Calculated properties

formula  space group  system  theory  remark  result  measured
tetragonal cesium potassium sulfide CsKS  P4/nmm  -  PBEsol  -  Debye temperature from elastic wave velocities 157.8 K  -
tetragonal silver scandium tin oxide AgScSnO4  I-4  -  HSE06  -  crystallographic density D_x 4.354 g/cc; mean nearest-neighbour distance 2.016 Å; lattice constant a 5.271 Å; unit-cell edge length c 9.211 Å; average nearest-neighbor distance at the 4-coordinate Sn site 1.942 Å  -
tetragonal Hg2SiS4  I-42m  -  OFR2  -  CBM effective mass 0.20 m₀  -
Ba2Co2OSe2F2  I4/mmm  -  HSE06  -  E_f -2.3 eV atom⁻¹  -
rhombohedral gadolinium gallium oxide GdGa3O6  R3  uniaxial strain ε = -1.2% along [0001]  LDA+U  -  net spin moment 0.7 μ_B/atom  -
tetragonal CdIn2GeN4  I-42m  constrained to the ZnIn2GeN4 lattice  PBEsol+D3  -  calculated bandgap energy 0.5 eV  -
KBiSTe  R3m  -  HSE06  -  lowest optical phonon frequency at Γ (imaginary shown as negative) 55.18 cm^-1  -
ZrIrPtNi  Pmmm  -  r2SCAN  -  spin polarization near E_F -59.21 %; maximum site-projected spin moment 0.517 μ_B  -
tetragonal niobium arsenide  I4_1md  -  PBEsol  without LO-TO splitting  highest optical phonon frequency at Γ 272 cm^-1  highest zone-centre phonon 268 cm⁻¹ (at room temperature, by Raman spectroscopy, on a single crystal)
monoclinic Ni5Sn intermetallic  C2/m  -  PET-OMat-S (machine-learned potential)  -  shear modulus (VRH average) 62.49 GPa; aggregate Young's modulus Y (VRH) 167.7 GPa; Poisson's ratio (Voigt–Reuss–Hill average) 0.342; longitudinal sound velocity v_l (polycrystalline) 5.273 km/s; transverse wave speed c_T in a polycrystalline solid 2.585 km/s; Debye temperature from elastic wave velocities 375.5 K  -
trigonal magnesium zinc mercury sulfide Mg3Zn2HgS6  P3m1  -  r2SCAN+rVV10  -  CBM effective mass 0.25 m₀  -
NaAlSe2  R-3m  -  SCAN  -  cell volume per atom 21 A^3/atom  NaAlSe2 (C2/c): volume 24.88 Å³/atom (diffraction)
Ni4CuAl3  P4/mmm  -  HSE12s  -  DOS near E_F (about ±0.2 eV) 0.299 states/eV per atom  -
orthorhombic B3As2Sb  Imm2  -  PBEsol  -  cell volume per atom 15 A^3/atom  -
trigonal ordered Mg0.25Cd0.75Se0.25Te0.75  P3m1  uniaxial strain ε = +1.5% along [11-20]  LDA  without LO-TO splitting  highest optical phonon frequency at Γ 284 cm^-1  -
tetragonal RhCu2In intermetallic  P4/mmm  uniaxial strain ε = -1.2% along [001]  PBEsol  without LO-TO splitting  highest optical phonon frequency at Γ 230 cm^-1  -
Hf4AsGeN2  P-6m2  on the lattice of Hf4AuGeN2  r2SCAN  -  mean nearest-neighbour distance 2.410 Å; average nearest-neighbor distance at the 12-coordinate As site 2.992 Å  -
cubic WRu2Zn intermetallic  Fm-3m  P = 7.5 GPa  r2SCAN  -  DOS near E_F (about ±0.2 eV) 0.118 states/eV per atom  -
Bi2InTe3SeCl  Cm  -  r2SCAN  doubtful: the cell and its end members may not have kept one structure  mixing enthalpy with respect to C2/m Bi2InSe4Cl and C2/m Bi2InTe4Cl 2.490 meV/atom  -
tetragonal strontium thioaluminate  I422  -  LDA  -  E_f -1.6 eV atom⁻¹  -
monoclinic lithium tin iodide LiSn2I5  C2  uniaxial [100] strain of +2%, laterally clamped  HSE12s+SOC  -  calculated bandgap energy 1.6 eV  -
Bi2O2S  Pnnm  -  OFR2  -  cell volume per atom 18 A^3/atom  -
hexagonal Ti2CuAg3 intermetallic  P-6m2  +0.75% isotropic strain within the (11-20) plane  HSE03  -  DOS near E_F (about ±0.2 eV) 0.642 states/eV per atom; strain-induced change in total energy 1.147 meV/atom; direction-averaged in-plane stress σ_ip (positive for tension) 1.426 GPa  -
LaYAgAl  P4mm  -  PBEsol  -  E_f -0.4 eV atom⁻¹  -